Computed values

Compound & Space group & experiment & Method & Remark & Result \\
\hline
B1 hafnium monocarbide & - & - & PW91 & - & electronic DOS in a window of about ±0.4 eV centered on the Fermi energy 0.147 states/eV per atom \\
hexagonal titanium diboride & - & shear modulus = 259 GPa (ceramic, extrapolated to zero porosity), Young's modulus = 570 GPa (ceramic, commercial tile, manufacturer's static value), C11 = 654.4 GPa (single crystal, 300 K), C12 = 48 GPa (single crystal, dynamic resonance), C13 = 95.25 GPa (single crystal, 300 K) & DFT (PBEsol) & - & electronic DOS in a window of about ±0.4 eV centered on the Fermi energy 0.123 states/eV per atom; Hill shear modulus 270.9 GPa; Hill Young's modulus EH 606.5 GPa; stiffness matrix element C11 680.0 GPa; stiffness matrix element C12 69.90 GPa; stiffness matrix element C13 108.8 GPa \\
orthorhombic ZrScCo4Si4 & Cmmm, no. 65 & - & DFT-LDA & - & electronic DOS in a window of about ±0.4 eV centered on the Fermi energy 0.561 states/eV per atom; Hill shear modulus 107.9 GPa; Hill Young's modulus EH 273.5 GPa; maximum zone-centre vibrational frequency of the computational cell 511.1 cm^-1; ν (Hill average) 0.268; aggregate compressional wave velocity VP 7.396 km s⁻¹ \\
L10 PdPt & - & - & DFT (PBEsol) & doubtful: the average over energy may be far from the value at the Fermi level itself, and can even change the other way & electronic DOS in a window of about ±0.4 eV centered on the Fermi energy 1.521 states/eV per atom \\
face-centered cubic ruthenium metal & - & - & SCAN & - & electronic DOS in a window of about ±0.4 eV centered on the Fermi energy 0.982 states/eV per atom \\
tetragonal HfZrN2 & P4/mmm, no. 123 & - & DFT (PBE) & - & electronic DOS in a window of about ±0.4 eV centered on the Fermi energy 0.311 states/eV per atom \\
cubic FeAg3 & Pm-3m, no. 221 & - & DFT (PBEsol) & not the ground state & electronic DOS in a window of about ±0.4 eV centered on the Fermi energy 1.246 states/eV per atom; spin polarization ratio near the Fermi energy -78.04 %; maximum zone-centre vibrational frequency of the computational cell 190.2 cm^-1; maximum spin magnetic moment on a single atom 2.978 μ_B \\
AlB2-type hafnium diboride & P6/mmm, no. 191 & shear modulus = 223 GPa (ceramic), Young's modulus = 500 GPa (AlB2 type) & DFT (PBEsol) & - & electronic DOS in a window of about ±0.4 eV centered on the Fermi energy 0.093 states/eV per atom; Hill shear modulus 256.9 GPa; Hill Young's modulus EH 583.1 GPa; stiffness matrix element C11 626.6 GPa; stiffness matrix element C12 66.17 GPa; stiffness matrix element C13 134.4 GPa \\